Computed values

* IrAgSn4 (#123): HSE06 hybrid DFT DOS within ~0.2 eV of EF 0.390 states/eV per atom
* TiAu2Al (#225), constrained to the TiAu2In lattice: DFT-LDA (remark: doubtful: the average over energy may be far from the value at the Fermi level itself, and can even change the other way) DOS within ~0.2 eV of EF 0.616 states/eV per atom
* Ti2CuAg3 (#187), +1.5% (11-20) biaxial strain: HSE06 hybrid DFT DOS within ~0.2 eV of EF 0.579 states/eV per atom, E_strained − E_unstrained 4.238 meV atom⁻¹, direction-averaged in-plane stress σip (positive for tension) 2.607 GPa
* ordered MgGe0.5Si0.5 (#38): DFT (PBEsol) DOS within ~0.2 eV of EF 0.334 states/eV per atom, ħω_p (directional average) 5.861 eV, direction-averaged ρλ 13.17 10⁻¹⁶ Ω m²
* V4ZnAlC2 (#187): OFR2 DOS within ~0.2 eV of EF 0.606 states/eV per atom
* IrPt (#51): r2SCAN-L DOS within ~0.2 eV of EF 1.687 states/eV per atom
* Fe2CoIr6 (P-31m), +4.5% biaxial strain in the (0001) plane: TM DOS within ~0.2 eV of EF 0.945 states/eV per atom, DOS spin polarization near EF -2.69 %, maximum spin magnetic moment on a single atom 2.834 μB, E_strained − E_unstrained 101.2 meV atom⁻¹, direction-averaged in-plane stress σip (positive for tension) 24.27 GPa
* MgYIr2Ga2 (#164), +2% biaxial strain in (0001), no Poisson relaxation: HSE06 hybrid DFT DOS within ~0.2 eV of EF 0.177 states/eV per atom, E_strained − E_unstrained 15.28 meV atom⁻¹, direction-averaged in-plane stress σip (positive for tension) 6.590 GPa
* BaCdSn (#186): DFT-LDA DOS within ~0.2 eV of EF 0.072 states/eV per atom
* LaZr2CoIr (#63): BLYP DOS within ~0.2 eV of EF 0.747 states/eV per atom
* SnCu (#166): BEEF-vdW DOS within ~0.2 eV of EF 0.385 states/eV per atom, relative energy vs. the P63/mmc polymorph 134.7 meV atom⁻¹
* B2 AuZn (#221): HSE06 hybrid DFT DOS within ~0.2 eV of EF 0.197 states/eV per atom, mean magnitude of the group velocity on the Fermi surface 18.11 10⁵ m/s
* ZrTi2W (#123): vdW-DF-cx DOS within ~0.2 eV of EF 1.554 states/eV per atom, mean magnitude of the group velocity on the Fermi surface 3.102 10⁵ m/s
* NbTa2C2 (#166): HSE06 hybrid DFT DOS within ~0.2 eV of EF 0.235 states/eV per atom, shear modulus (VRH average) 190.0 GPa, E_Hill 467.9 GPa, C11 556.7 GPa, C12 126.6 GPa, C13 176.6 GPa
* B19 MoRh: HISS DOS within ~0.2 eV of EF 0.595 states/eV per atom, mean magnitude of the group velocity on the Fermi surface 6.538 10⁵ m/s
* ordered PtSe1.5Te0.5 (#156), uniaxial strain ∥ [1-100]: +1%: HSE06+D3(BJ) DOS within ~0.2 eV of EF 0.216 states/eV per atom, E_strained − E_unstrained 0.938 meV atom⁻¹, uniaxial stress (+ tensile, − compressive) 1.537 GPa
* ZrNbAl4 (#216), +0.5% (001) biaxial strain: optB86b-vdW DOS within ~0.2 eV of EF 0.390 states/eV per atom, E_strained − E_unstrained 0.736 meV atom⁻¹, direction-averaged in-plane stress σip (positive for tension) 1.438 GPa
* Si3CGe2 (#119), uniaxial strain ∥ [110]: -1.2%: DFT-LDA DOS within ~0.2 eV of EF 0.070 states/eV per atom, E_strained − E_unstrained 1.093 meV atom⁻¹, uniaxial stress (+ tensile, − compressive) -1.696 GPa
* B3AlAsSb3 (#160), constrained to the B3AlPSb3 lattice: HSE06 hybrid DFT DOS within ~0.2 eV of EF 0.120 states/eV per atom
* BaMgAlSn2 (#119), under +1.5% shear between [001] and [100]: DFT (PBEsol) DOS within ~0.2 eV of EF 0.398 states/eV per atom, E_strained − E_unstrained 0.339 meV atom⁻¹, shear stress component 0.245 GPa
* MnCu4In (#216), uniaxial strain ∥ [110]: +1%: DFT (PBEsol) DOS within ~0.2 eV of EF 0.309 states/eV per atom, DOS spin polarization near EF 41.68 %, maximum spin magnetic moment on a single atom 3.950 μB, E_strained − E_unstrained 0.541 meV atom⁻¹, uniaxial stress (+ tensile, − compressive) 1.320 GPa [measured: unstrained MnCu4In (P63mc): ordered moment 4.5 μB (for Mn, at 22 K, by neutron diffraction)]
* V5Ga (#65), constrained to the V5Si lattice: SOGGA DOS within ~0.2 eV of EF 1.011 states/eV per atom
* In2AlGaSe4 (#121): HISS DOS within ~0.2 eV of EF 0.040 states/eV per atom
* YTi2Mn3 (#123): r2SCAN+SOC (remark: doubtful) DOS within ~0.2 eV of EF 0.962 states/eV per atom, maximum spin magnetic moment on a single atom 2.862 μB, highest atom-resolved orbital moment mL in absolute value 0.008 μB
* PrScSi (#139): PBEsol+SOC DOS within ~0.2 eV of EF 3.165 states/eV per atom, maximum spin magnetic moment on a single atom 2.072 μB, highest atom-resolved orbital moment mL in absolute value 1.783 μB
* Al2B2P3As (#156): DFT-LDA DOS within ~0.2 eV of EF 0.075 states/eV per atom
* Ga2Al2N3As (#156), +1% (0001) biaxial strain: DFT-LDA DOS within ~0.2 eV of EF 0.126 states/eV per atom
* TaSnS3Se (#156): HISS+SOC DOS within ~0.2 eV of EF 0.234 states/eV per atom
* CoNiSi2 (#99): PBEsol+SOC DOS within ~0.2 eV of EF 0.535 states/eV per atom
* ordered ScAl0.5In0.5 (#225): HSE06 hybrid DFT DOS within ~0.2 eV of EF 0.386 states/eV per atom, mean magnitude of the group velocity on the Fermi surface 4.162 10⁵ m/s
* TiIrZnCu (#216): vdW-DF2 DOS within ~0.2 eV of EF 1.001 states/eV per atom, mean magnitude of the group velocity on the Fermi surface 3.114 10⁵ m/s
* Mn3Ge (#139), +1% (100) biaxial strain: DFT-LDA (remark: not the ground state) DOS within ~0.2 eV of EF 1.104 states/eV per atom, mean magnitude of the group velocity on the Fermi surface 2.121 10⁵ m/s, DOS spin polarization near EF 9.08 %, maximum spin magnetic moment on a single atom 1.481 μB [measured: unstrained Mn3Ge (D0_22, I4/mmm): ordered moment 3.3 μB (for Mn, 298 K, composition Mn3.4Ge, site I, alternative solution)]